First-principles data

GGA-PBEsol gives PdPt3Si4 (space group #38) (uniaxial strain ε = -1% along [010]) an atomic volume of 14 Å³/atom.
GFN1-xTB (tight binding) gives InN (space group #216) (-1% equibiaxial strain in (001)) (remark: without LO-TO splitting) a highest-frequency Γ mode without LO–TO splitting of 429 1/cm. In the lab, InN (F-43m) shows a highest zone-centre phonon of 457 cm⁻¹ (film, Raman scattering).
r²SCAN gives CuAu-type NiPt ((100)-layered antiferromagnetic order) a D(E) averaged from about 0.4 eV below to about 0.4 eV above E_F of 1.258 states/eV per atom and a largest atomic spin magnetic moment of 0.804 Bohr magnetons. As measured, Ni0.5Pt0.5 (alloy, Fm-3m) has an ordered moment of 0.28 μB (for Ni, magnetic diffuse neutron scattering).
GW (G0W0 from PBE) predicts that 4H-SiC (space group P63mc) (+1.6% uniaxial strain along [1-100]) has a theoretical E_g^dir of 4.209 eV. In experiments on unstrained SiC (cubic, F-43m), the smallest direct gap is 6.0 eV (300 K).
r²SCAN gives Mg3Zn4O7 (space group Cm) (Cm order with 48% unlike pairs) a lattice parameter a of 13.99 angstrom, a b-axis lattice constant of 3.231 angstrom, a unit-cell parameter c of 7.899 angstrom, a ρ of 4.476 g/cm3, an average nearest-neighbor distance of 1.967 angstrom and an interaxial angle β in the conventional cell of 112.0 deg.
Stillinger-Weber (force field) gives a sheet of WTeSe (+0.75% biaxial strain in its plane) a strain energy of 1.503 meV atom⁻¹ and a mean normal membrane stress (tension positive) of 0.932 N/m.
GGA-PBEsol predicts that BaPbZrNbO6 (space group #216) has a D(E) averaged from about 0.4 eV below to about 0.4 eV above E_F of 0.281 states/eV per atom.
WC gives LuNbO4 (space group #115) (remark: doubtful: it includes the strain energy of another functional's geometry) an enthalpy of formation of -3.1 eV atom⁻¹.
MS2 gives Ti4Al2CN (space group #164) (same cell size and shape as Zr4Al2CN) a D(E) averaged from about 0.2 eV below to about 0.2 eV above E_F of 0.470 states/eV per atom.
r²SCAN predicts that AgCu2In (space group F-43m) has a D(E) averaged from about 0.2 eV below to about 0.2 eV above E_F of 0.257 states/eV per atom and a mean magnitude of the group velocity on the Fermi surface of 13.38 10⁵ m/s.
WC gives MoPtSe4 (space group #65) a D(E) averaged from about 0.2 eV below to about 0.2 eV above E_F of 0.832 states/eV per atom, a near-E_F spin polarization of -4.29 % and a largest atomic spin magnetic moment of 0.503 Bohr magnetons.
GGA-PBEsol gives ordered Mg0.5Zn0.5Se (space group #186) (+3.6% equibiaxial strain in (0001)) an atomic volume of 26 Å³/atom.
r²SCAN predicts that IrPt3Ge2Si2 (space group Pm) (+3% biaxial strain in the (001) plane, other dimensions held) has a theoretical bandgap energy of 0.0 eV.
HSE06@PBE predicts that ZnSiN2 (space group P3m1) (-0.5% uniaxial strain along [0001]) has a theoretical bandgap energy of 2.2 eV.
GGA-PBEsol predicts that CO2 (space group #5) (-3% equibiaxial strain in (001)) (remark: doubtful) has an electron band mass of 2.30 m_e.
PBE+D3(BJ) gives BiNbI8 (space group #12) a lowest zone-center optical phonon frequency (negative if imaginary) of 28.26 1/cm.